Simulation summary

Task: estimate the PBEsol result for hcp Al [P63/mmc] (+0.8% uniaxial strain along [0001]).
Answer: frequency of the lowest Γ-point optical mode (negative values denote imaginary frequencies) 142.2 cm-1

Q: What does vdW-DF-cx give for InB4P4Sb [I-4]?
A: The atomic volume is 15.3 Å3/atom.

Task: estimate the PBEsol result for Ca2Cu4Te3Se [Cm] (under 3 GPa) (remark: without LO-TO splitting).
Answer: highest-frequency Γ mode without LO–TO splitting 222 cm-1

Q: What does HSE06 give for Ir4P4Te3S [R3] (+3% biaxial strain in the (0001) plane)?
A: The calculated bandgap energy is 1.49 eV.

Q: What does DD-r2SCANH give for Sr2ZrSnO6 [C2/m]?
A: The calculated bandgap energy is 7.00 eV.

Q: What does rVV10 give for AgGaSSe [R3m]?
A: The atomic volume is 24.8 Å3/atom.

Q: What does HISS give for BP [P-6m2] (-2% [1-100] uniaxial strain)?
A: The calculated bandgap energy is 1.24 eV.
In the lab, unstrained BP (F-43m) shows a band gap of 2.0 eV (300 K).

Task: estimate the HSE06 result for SrSnO3 [Imma].
Answer: calculated bandgap energy 3.47 eV
Experimentally, SrSnO3 (Pnma) has a band gap of 4.16 eV.